Simulation summary

We ran r2SCAN on Ca2FeIrO6 (P21/c) and found that its largest atom-resolved magnetic moment is 3.74 Bohr magnetons, its saturation magnetisation μ_0M_s is 0.00 T and its energy of the lowest non-ferromagnetic order relative to the ferromagnetic state is -25 meV per magnetic atom.
We ran r2SCAN on Al9Ir3Ce2 (No. 63) and found that its largest atom-resolved magnetic moment is 0.71 Bohr magnetons, its saturation magnetisation μ_0M_s is 0.00 T, its absolute spin polarisation at the Fermi level is 0.00 % and its energy of the lowest non-ferromagnetic order relative to the ferromagnetic state is -13 meV per magnetic atom.
We ran r2SCAN+rVV10 on Bi3Ba5O11 (No. 38) and found that its largest atom-resolved magnetic moment is 0.15 Bohr magnetons, its saturation magnetisation μ_0M_s is 0.00 T, its absolute spin polarisation at the Fermi level is 0.00 % and its energy of the lowest non-ferromagnetic order relative to the ferromagnetic state is -7 meV per magnetic atom.
When PtFe2 (No. 141) is calculated with r2SCAN, the largest atom-resolved magnetic moment is 3.14 Bohr magnetons, the saturation magnetisation μ_0M_s is 1.85 T, the absolute spin polarisation at the Fermi level is 60 % and the energy of the lowest non-ferromagnetic order relative to the ferromagnetic state is 78 meV per magnetic atom.
We ran r2SCAN on FeCo4Al3 (Im-3m) and found that its largest atom-resolved magnetic moment is 2.85 Bohr magnetons, its saturation magnetisation μ_0M_s is 0.65 T, its absolute spin polarisation at the Fermi level is 98 % and its energy of the lowest non-ferromagnetic order relative to the ferromagnetic state is 52 meV per magnetic atom.
Experimentally, YVO3 (Pnma) has an ordered moment of 1.72 μB (for V, at 10 K, by neutron diffraction, on a single crystal). When YVO3 (Pnma) is calculated with HSEsol, the largest atom-resolved magnetic moment is 1.48 Bohr magnetons and the saturation magnetisation μ_0M_s is 0.00 T.
When AlPtMn (No. 194) is calculated with r2SCAN, the largest atom-resolved magnetic moment is 3.96 Bohr magnetons, the saturation magnetisation μ_0M_s is 1.05 T, the absolute spin polarisation at the Fermi level is 1 % and the energy of the lowest non-ferromagnetic order relative to the ferromagnetic state is 5 meV per magnetic atom.
When CoFeB (No. 69) is calculated with r2SCAN, the largest atom-resolved magnetic moment is 2.40 Bohr magnetons, the saturation magnetisation μ_0M_s is 1.62 T, the absolute spin polarisation at the Fermi level is 59 % and the energy of the lowest non-ferromagnetic order relative to the ferromagnetic state is 102 meV per magnetic atom.
As measured, FeRh6B3 (alloy, P63mc) has a saturation moment per atom of 0.36 μB (magnetisation measurement). When FeRh6B3 (Cm) is calculated with r2SCAN, the largest atom-resolved magnetic moment is 3.08 Bohr magnetons, the saturation magnetisation μ_0M_s is 0.50 T, the absolute spin polarisation at the Fermi level is 28 % and the energy of the lowest non-ferromagnetic order relative to the ferromagnetic state is 37 meV per magnetic atom.
When Mg3FeGe2O8 (Pmc21) is calculated with r2SCAN+U, the largest atom-resolved magnetic moment is 3.47 Bohr magnetons, the saturation magnetisation μ_0M_s is 0.00 T and the energy of the lowest non-ferromagnetic order relative to the ferromagnetic state is -1 meV per magnetic atom.
We ran r2SCAN on CoSrBaN2 (No. 12) and found that its largest atom-resolved magnetic moment is 1.61 Bohr magnetons, its saturation magnetisation μ_0M_s is 0.00 T and its energy of the lowest non-ferromagnetic order relative to the ferromagnetic state is -163 meV per magnetic atom.
When AlMnPt2 (No. 139) is calculated with r2SCAN, the largest atom-resolved magnetic moment is 4.02 Bohr magnetons, the saturation magnetisation μ_0M_s is 0.00 T, the absolute spin polarisation at the Fermi level is 0.00 % and the energy of the lowest non-ferromagnetic order relative to the ferromagnetic state is -4 meV per magnetic atom.
We ran r2SCAN on Fe6Ge2B (P-62m) and found that its largest atom-resolved magnetic moment is 2.51 Bohr magnetons, its saturation magnetisation μ_0M_s is 1.56 T, its absolute spin polarisation at the Fermi level is 72 % and its energy of the lowest non-ferromagnetic order relative to the ferromagnetic state is 38 meV per magnetic atom.
When Zn4Zr5 (No. 193) is calculated with r2SCAN, the largest atom-resolved magnetic moment is 0.35 Bohr magnetons, the saturation magnetisation μ_0M_s is 0.00 T, the absolute spin polarisation at the Fermi level is 0.00 % and the energy of the lowest non-ferromagnetic order relative to the ferromagnetic state is -4 meV per magnetic atom.
We ran r2SCAN on RuBiO4 (No. 14) and found that its largest atom-resolved magnetic moment is 1.26 Bohr magnetons, its saturation magnetisation μ_0M_s is 0.00 T and its energy of the lowest non-ferromagnetic order relative to the ferromagnetic state is -162 meV per magnetic atom.
We ran r2SCAN on RuCa3O6 (No. 148) and found that its largest atom-resolved magnetic moment is 1.17 Bohr magnetons, its saturation magnetisation μ_0M_s is 0.17 T, its absolute spin polarisation at the Fermi level is 100 % and its energy of the lowest non-ferromagnetic order relative to the ferromagnetic state is 17 meV per magnetic atom.